Experiment gives ZnCu2GeS4 (I-4) a = 5.342, c = 10.51 Å (X-ray diffraction). Experiment gives ZnCu2GeS4 (orthorhombic, Pmn21) a density of 4.34 g/cm³. DFT (r2SCAN) gives kesterite ZnCu$_2$GeS$_4$ a cell length a of 5.307 Å, a c-axis length of 10.52 Å, a crystallographic density D<sub>x</sub> of 4.409 g/cm^3, a mean nearest-neighbor separation of 2.273 Å, a smallest first-neighbour distance of copper of 2.281 Å and a maximum first-shell bond length around copper of 2.304 Å.
DFT (r2SCAN) gives VWMoMn in No. 131 a cell length a of 4.279 Å, a c-axis length of 6.062 Å, a crystallographic density D<sub>x</sub> of 11.54 g/cm^3, a mean nearest-neighbor separation of 2.622 Å, a smallest first-neighbour distance of manganese of 2.622 Å and a maximum first-shell bond length around manganese of 2.622 Å.
r2SCAN+rVV10 gives NiPt<sub>3</sub>O<sub>8</sub> in No. 164 ((0001) in-plane biaxial strain of +2.25%) a cell length a of 6.233 Å, a c-axis length of 3.989 Å, a crystallographic density D<sub>x</sub> of 9.553 g/cm^3, a mean nearest-neighbor separation of 1.977 Å, a smallest first-neighbour distance of nickel of 1.940 Å and a maximum first-shell bond length around nickel of 1.940 Å.
Measurements on Mn3C (Pnma) find a = 5.08, b = 6.772, c = 4.53 Å (experimental cell quoted in Table S5, on the paper's own axes) and a density of 7.53 g/cm³ (X-ray). DFT (r2SCAN) predicts that Mn<sub>3</sub>C in No. 62 has a cell length a of 4.897 Å, a cell parameter along the b axis of 6.622 Å, a c-axis length of 4.410 Å, a crystallographic density D<sub>x</sub> of 8.213 g/cm^3 and a mean nearest-neighbor separation of 1.955 Å.
DFT (r2SCAN) predicts that CaAuAs in P-6m2 (+1.2% uniaxial strain along [1-100]) has a cell length a of 4.393 Å, a c-axis length of 4.144 Å, a crystallographic density D<sub>x</sub> of 7.550 g/cm^3, a mean nearest-neighbor separation of 2.764 Å, a smallest first-neighbour distance of gold of 2.522 Å and a maximum first-shell bond length around gold of 2.526 Å.
As measured, Cr3CP (Cmcm) has a = 3.051, b = 9.702, c = 7.295 Å (on the paper's own axes). DFT (PBEsol) gives Cr<sub>3</sub>CP in No. 63 (FM state) a cell length a of 2.860 Å, a cell parameter along the b axis of 9.820 Å, a c-axis length of 7.245 Å, a crystallographic density D<sub>x</sub> of 6.495 g/cm^3 and a mean nearest-neighbor separation of 1.999 Å.
When YScO3 (perovskite, Pnma) is measured, the density is 4.931 g/cm³ (from unit-cell volume). hybrid DFT (HSE06) predicts that YScO<sub>3</sub> in No. 31 has a cell length a of 3.155 Å, a cell parameter along the b axis of 6.049 Å, a c-axis length of 12.17 Å, a crystallographic density D<sub>x</sub> of 5.202 g/cm^3 and a mean nearest-neighbor separation of 2.166 Å.
Measurements on unstrained PtF4 (Fdd2) find a density of 7.08 g/cm³. DFT (PBEsol) gives PtF<sub>4</sub> in No. 109 (+0.75% uniaxial deformation along [110]) a cell length a of 6.665 Å, a c-axis length of 5.835 Å, a crystallographic density D<sub>x</sub> of 6.948 g/cm^3 and a mean nearest-neighbor separation of 1.907 Å.
DFT (r2SCAN) predicts that NiCuCl6 in R-3 has a cell length a of 5.898 Å, a c-axis length of 15.79 Å, a crystallographic density D<sub>x</sub> of 3.508 g/cm^3 and a mean nearest-neighbor separation of 2.268 Å.
As measured, CaAl2O4 (Pnma) has a = 8.92, b = 2.871, c = 10.316 Å (powder, X-ray diffraction, on the paper's own axes). As measured, CaAl2O4 (monoclinic, P21/c) at ambient pressure has a density of 2.98 g/cm³ (298 K). DFT (r2SCAN) predicts that calcium ferrite-type CaAl2O4 in Pnma (at 16 GPa) has a cell length a of 8.695 Å, a cell parameter along the b axis of 2.807 Å, a c-axis length of 10.10 Å, a crystallographic density D<sub>x</sub> of 4.256 g/cm^3, a mean nearest-neighbor separation of 1.934 Å and a smallest first-neighbour distance of oxygen of 1.855 Å.
r2SCAN+D3(BJ) gives TaPtSe4 in P2/m a cell length a of 5.955 Å, a cell parameter along the b axis of 3.643 Å, a c-axis length of 6.277 Å, a crystallographic density D<sub>x</sub> of 8.439 g/cm^3, a mean nearest-neighbor separation of 2.547 Å and a conventional unit cell angle β of 90.22 deg.
hybrid DFT (HSE06) gives CdBH<sub>5</sub> in No. 15 a cell length a of 6.772 Å, a cell parameter along the b axis of 7.366 Å, a c-axis length of 6.667 Å, a crystallographic density D<sub>x</sub> of 2.904 g/cm^3, a mean nearest-neighbor separation of 1.402 Å and a conventional unit cell angle β of 118.1 deg.
DFT (r2SCAN) predicts that Ga<sub>7</sub>N<sub>5</sub>P<sub>2</sub> in No. 119 (+2% uniaxial deformation along [001]) has a cell length a of 3.374 Å, a c-axis length of 33.70 Å, a crystallographic density D<sub>x</sub> of 5.368 g/cm^3, a mean nearest-neighbor separation of 2.040 Å, a smallest first-neighbour distance of phosphorus of 2.268 Å and a maximum first-shell bond length around phosphorus of 2.268 Å.
DFT (r2SCAN) predicts that Mg<sub>3</sub>SnSe<sub>2</sub>Te<sub>2</sub> in No. 160 has a cell length a of 4.122 Å, a c-axis length of 40.82 Å, a crystallographic density D<sub>x</sub> of 5.015 g/cm^3, a mean nearest-neighbor separation of 2.869 Å, a smallest first-neighbour distance of tellurium of 2.916 Å and a maximum first-shell bond length around tellurium of 3.117 Å.
DFT (PBEsol) predicts that Fe<sub>5</sub>Al<sub>6</sub> in No. 71 ((010) in-plane biaxial strain of -1%) has a cell length a of 3.951 Å, a cell parameter along the b axis of 5.960 Å, a c-axis length of 11.71 Å, a crystallographic density D<sub>x</sub> of 5.312 g/cm^3, a mean nearest-neighbor separation of 2.429 Å and a smallest first-neighbour distance of aluminum of 2.410 Å.
DFT (r2SCAN) predicts that NiPd<sub>2</sub>Sn<sub>4</sub> in No. 8 ((010) in-plane biaxial strain of -4.5%) has a cell length a of 12.07 Å, a cell parameter along the b axis of 4.387 Å, a c-axis length of 5.167 Å, a crystallographic density D<sub>x</sub> of 9.363 g/cm^3, a mean nearest-neighbor separation of 2.627 Å and a smallest first-neighbour distance of nickel of 2.618 Å.
In the lab, C6H4BrNO (P21) shows a = 6.436, b = 3.837, c = 12.878 Å (single crystal, 100 K, single-crystal diffraction, on the paper's own axes). HSE06+D3 predicts that C<sub>6</sub>H<sub>4</sub>BrNO in No. 4 (under 4 GPa pressure) has a cell length a of 6.539 Å, a cell parameter along the b axis of 3.663 Å, a c-axis length of 11.32 Å, a crystallographic density D<sub>x</sub> of 2.386 g/cm^3, a mean nearest-neighbor separation of 1.208 Å and a smallest first-neighbour distance of carbon of 1.076 Å.
DFT (PBEsol) gives FeZn<sub>6</sub> in No. 225 ((111) in-plane biaxial strain of +3%) a cell length a of 7.434 Å, a crystallographic density D<sub>x</sub> of 7.256 g/cm^3, a mean nearest-neighbor separation of 2.588 Å, a smallest first-neighbour distance of zinc of 2.588 Å, a maximum first-shell bond length around zinc of 2.668 Å and a strain component in the direction normal to (111) of -1.701 %.
As measured, unstrained CdSiP2 (chalcopyrite, I-42d) has a density of 4 g/cm³. As measured, unstrained CdSiP2 (tetragonal, I-42d) has a = 5.678, c = 10.423 Å. hybrid DFT (HSE06) predicts that CdSiP<sub>2</sub> in No. 122 ((001) in-plane biaxial strain of +0.75%) has a cell length a of 5.736 Å, a c-axis length of 10.39 Å, a crystallographic density D<sub>x</sub> of 3.933 g/cm^3, a mean nearest-neighbor separation of 2.338 Å, a smallest first-neighbour distance of cadmium of 2.578 Å and a maximum first-shell bond length around cadmium of 2.578 Å.
DFT (r2SCAN) predicts that Cu<sub>2</sub>CoI<sub>4</sub> in No. 42 has a cell length a of 8.556 Å, a cell parameter along the b axis of 8.559 Å, a c-axis length of 11.79 Å, a crystallographic density D<sub>x</sub> of 5.338 g/cm^3 and a mean nearest-neighbor separation of 2.594 Å.
DFT (r2SCAN) predicts that NbTa<sub>5</sub>Mo<sub>6</sub> in No. 71 has a cell length a of 4.547 Å, a cell parameter along the b axis of 6.429 Å, a c-axis length of 13.66 Å, a crystallographic density D<sub>x</sub> of 13.09 g/cm^3, a mean nearest-neighbor separation of 2.782 Å and a smallest first-neighbour distance of niobium of 2.782 Å.
When unstrained FeNi (tetrataenite, P4/mmm) is measured, a = 2.533, c = 3.582 Å (X-ray diffraction) and the density is 8.28 g/cm³. DFT (PBEsol) predicts that L10 FeNi in P4/mmm (+1.2% uniaxial strain along [001]) has a cell length a of 2.462 Å, a c-axis length of 3.567 Å, a crystallographic density D<sub>x</sub> of 8.800 g/cm^3, a mean nearest-neighbor separation of 2.462 Å, a smallest first-neighbour distance of nickel of 2.462 Å and a maximum first-shell bond length around nickel of 2.492 Å.
Experiment gives CaAgBi (P63mc) a = 4.802, c = 7.826 Å (powder XRD). DFT (r2SCAN) predicts that CaAgBi in No. 186 has a cell length a of 4.849 Å, a c-axis length of 7.839 Å, a crystallographic density D<sub>x</sub> of 7.426 g/cm^3, a mean nearest-neighbor separation of 2.989 Å, a smallest first-neighbour distance of bismuth of 2.912 Å and a maximum first-shell bond length around bismuth of 3.577 Å.
DFT (r2SCAN) gives PdTl2F5 in P4/mmm a cell length a of 5.979 Å, a c-axis length of 4.230 Å, a crystallographic density D<sub>x</sub> of 6.700 g/cm^3 and a mean nearest-neighbor separation of 2.239 Å.
In experiments on unstrained CdS (P63mc), a = 4.135 Å (300 K). In experiments on unstrained CdS (greenockite, hexagonal, P63mc), the density is 4.82 g/cm³. hybrid DFT (HSE06) gives wurtzite CdS (-0.5% uniaxial deformation along [1-100]) a cell length a of 4.160 Å, a c-axis length of 6.789 Å, a crystallographic density D<sub>x</sub> of 4.700 g/cm^3, a mean nearest-neighbor separation of 2.547 Å, a smallest first-neighbour distance of sulfur of 2.547 Å and a maximum first-shell bond length around sulfur of 2.555 Å.
DFT (r2SCAN) predicts that Sr<sub>2</sub>HfNiO<sub>6</sub> in No. 123 ((110) in-plane biaxial strain of -1.5%) has a cell length a of 4.007 Å, a c-axis length of 7.647 Å, a crystallographic density D<sub>x</sub> of 6.879 g/cm^3, a mean nearest-neighbor separation of 2.075 Å, a smallest first-neighbour distance of strontium of 2.668 Å and a maximum first-shell bond length around strontium of 2.875 Å.
When Sr2VO4 (I4/mmm) is measured, a = 3.837, c = 12.569 Å (single crystal, single-crystal diffraction). DFT (r2SCAN) gives α-Sr<sub>2</sub>VO<sub>4</sub> a cell length a of 3.799 Å, a c-axis length of 12.73 Å, a crystallographic density D<sub>x</sub> of 5.243 g/cm^3 and a mean nearest-neighbor separation of 2.100 Å.
DFT (r2SCAN) gives Ag<sub>3</sub>TeSe<sub>4</sub> in No. 65 (+1% uniaxial deformation along [001]) a cell length a of 7.893 Å, a cell parameter along the b axis of 8.009 Å, a c-axis length of 5.595 Å, a crystallographic density D<sub>x</sub> of 7.203 g/cm^3, a mean nearest-neighbor separation of 2.791 Å and a smallest first-neighbour distance of tellurium of 2.798 Å.
DFT (r2SCAN) gives Ti<sub>3</sub>Mo<sub>4</sub> in No. 139 ((001) in-plane biaxial strain of -0.8%) a cell length a of 3.116 Å, a c-axis length of 22.82 Å, a crystallographic density D<sub>x</sub> of 7.905 g/cm^3, a mean nearest-neighbor separation of 2.694 Å, a smallest first-neighbour distance of titanium of 2.722 Å and a maximum first-shell bond length around titanium of 3.480 Å.
HSE06+D3 predicts that C<sub>10</sub>H<sub>8</sub>N<sub>2</sub>S<sub>2</sub> in No. 14 (under 1 GPa pressure) has a cell length a of 8.102 Å, a cell parameter along the b axis of 6.391 Å, a c-axis length of 9.353 Å, a crystallographic density D<sub>x</sub> of 1.637 g/cm^3, a mean nearest-neighbor separation of 1.235 Å and a smallest first-neighbour distance of sulfur of 1.716 Å.
DFT (r2SCAN) gives MgSc<sub>2</sub>Ir in No. 123 a cell length a of 3.139 Å, a c-axis length of 8.305 Å, a crystallographic density D<sub>x</sub> of 6.220 g/cm^3, a mean nearest-neighbor separation of 2.865 Å, a smallest first-neighbour distance of iridium of 2.774 Å and a maximum first-shell bond length around iridium of 2.774 Å.
DFT (PBEsol) predicts that InBiS2 in C2/m (at 6 GPa) has a cell length a of 16.34 Å, a cell parameter along the b axis of 3.622 Å, a c-axis length of 6.112 Å, a crystallographic density D<sub>x</sub> of 7.133 g/cm^3, a mean nearest-neighbor separation of 2.572 Å and a smallest first-neighbour distance of sulfur of 2.533 Å.